{"formula": "tetragonal strontium molybdate(VI)", "case": "(001) biaxial strain, ε = -0.75%", "xc": "DFT (PBEsol)", "atomic volume [Å³/atom]": 14.2, "experimental value": "unstrained SrMoO4 (I41/a): volume = 14.71 Å³/atom (diffraction)"}
{"formula": "MgZn5S2Te4", "sg": "P3m1, no. 156", "xc": "DFT (PBEsol)", "atomic volume [Å³/atom]": 25.7}
{"formula": "Zn3Ga2", "sg": "P-3m1, no. 164", "xc": "HISS+SOC", "atomic volume [Å³/atom]": 17.8}
{"formula": "Mo2RuRh3Si2", "sg": "I4mm, no. 107", "case": "-0.8% [110] uniaxial strain", "xc": "DFT (r2SCAN)", "atomic volume [Å³/atom]": 13.4}
{"formula": "Sr4Au4As3P", "sg": "Imm2, no. 44", "case": "(001) biaxial strain, ε = -1%", "xc": "DFT (PBEsol)", "atomic volume [Å³/atom]": 24.5}
{"formula": "MgCuZn2", "sg": "P4/mmm", "xc": "DFT (PBEsol)", "atomic volume [Å³/atom]": 14.6}
{"formula": "Cd3STeSe", "sg": "Cm, no. 8", "xc": "DFT (r2SCAN)", "atomic volume [Å³/atom]": 29.6}
{"formula": "AgZnVO4", "sg": "I-4, no. 82", "case": "(100) biaxial strain, ε = +1.6%", "xc": "HISS", "atomic volume [Å³/atom]": 15.6}
{"formula": "CsLiCdS2", "sg": "P3m1", "xc": "DFT (PBEsol)", "atomic volume [Å³/atom]": 25.2}
{"formula": "RuRh4Al5", "sg": "P4/mmm, no. 123", "xc": "r2SCAN+rVV10", "atomic volume [Å³/atom]": 13.1}
{"formula": "Sc6Cr2InS3", "sg": "C2/m, no. 12", "xc": "DFT (PBEsol)", "remark": "not the ground state", "atomic volume [Å³/atom]": 19.3}
{"formula": "Y3AlN4", "sg": "R3m, no. 160", "xc": "optPBE-vdW", "atomic volume [Å³/atom]": 16.6}
{"formula": "ZrPtSi", "sg": "Pnma, no. 62", "xc": "DFT (r2SCAN)", "atomic volume [Å³/atom]": 16.4, "experimental value": "volume = 16.17 Å³/atom (295 K, diffraction)"}
{"formula": "Ba2Ga4Te5Se3", "sg": "Pm, no. 6", "xc": "BEEF-vdW", "atomic volume [Å³/atom]": 34.9}
{"formula": "InB3As2SbP", "sg": "Pm, no. 6", "xc": "DFT (r2SCAN)", "atomic volume [Å³/atom]": 18.9}
{"formula": "C7Si9", "sg": "R3m, no. 160", "xc": "DFT (r2SCAN)", "atomic volume [Å³/atom]": 11.1}
{"formula": "YPt2Al", "sg": "R-3m", "xc": "optB88-vdW", "atomic volume [Å³/atom]": 19.2}
{"formula": "Mo3WO12", "sg": "Cm", "xc": "vdW-DF", "atomic volume [Å³/atom]": 14.8}
{"formula": "InAl3AsSb3", "sg": "Pm, no. 6", "xc": "hybrid DFT (HSE06)", "atomic volume [Å³/atom]": 29.0}
{"formula": "Ba2SrIn2As4", "sg": "C2/m, no. 12", "xc": "PET-MAD-S 1.6 (machine-learned potential)", "atomic volume [Å³/atom]": 30.4}
{"formula": "BaMg2Bi2", "sg": "I4/mmm, no. 139", "xc": "DFT (r2SCAN)", "atomic volume [Å³/atom]": 32.6, "experimental value": "BaMg2Bi2 (P-3m1): volume = 33.63 Å³/atom (diffraction)"}
{"formula": "Na2Be2PAs", "sg": "P-6m2, no. 187", "xc": "N12", "atomic volume [Å³/atom]": 17.3}
{"formula": "HfNbSi2O7", "sg": "C2, no. 5", "xc": "DFT (PBEsol)", "atomic volume [Å³/atom]": 11.7}
{"formula": "NbPd2Zn3", "sg": "P4mm, no. 99", "xc": "hybrid DFT (HSE06)", "atomic volume [Å³/atom]": 15.0}